r2SCANh gives Ti2MoGa (Fm-3m, no. 225) an atomic volume of 15.5 A^3/atom.
r2SCAN+rVV10 predicts that AcSbTe3S (P4/nmm) has an atomic volume of 30.0 A^3/atom.
r2SCAN predicts that Rh2ZnAl (Fm-3m, no. 225) has an atomic volume of 13.2 A^3/atom.
PBE gives Zr3Al2C4 (R-3m, no. 166) an atomic volume of 12.5 A^3/atom.
r2SCAN+rVV10 gives BaHg7Te (I4/mmm, no. 139) (without spin polarization) an atomic volume of 30.3 A^3/atom.
r2SCAN gives KAlWO5 (P21/m, no. 11) an atomic volume of 13.8 A^3/atom.
r2SCAN+rVV10 gives Sc2CuAl (Fm-3m, no. 225) an atomic volume of 18.3 A^3/atom.
vdW-DF3-opt2 predicts that zirconium tritelluride (Cmcm, no. 63) has an atomic volume of 28.1 A^3/atom. Measurements on ZrTe3 (P21/m) find a volume of 28.95 Å³/atom (293 K, diffraction).
r2SCAN+rVV10 predicts that Na4MgW3O12 (Cc, no. 9) has an atomic volume of 13.8 A^3/atom.
r2SCAN gives YZn2Ge2 (I4/mmm) an atomic volume of 18.6 A^3/atom.
vdW-DF-cx predicts that SrPbS2 (R-3m) has an atomic volume of 26.6 A^3/atom.
r2SCAN gives La2HgO4 (P-3m1) an atomic volume of 18.9 A^3/atom.
rev-vdW-DF2 predicts that La2OsI2 (R-3m, no. 166) has an atomic volume of 34.5 A^3/atom.
r2SCAN+rVV10 gives antimonyl iodide (Pnma, no. 62) an atomic volume of 26.9 A^3/atom.
r2SCAN+rVV10 predicts that NaSnAs (P63mc, no. 186) has an atomic volume of 26.8 A^3/atom.
HSE06 predicts that Rb3Cu3Sb2 (R-3m, no. 166) has an atomic volume of 32.2 A^3/atom.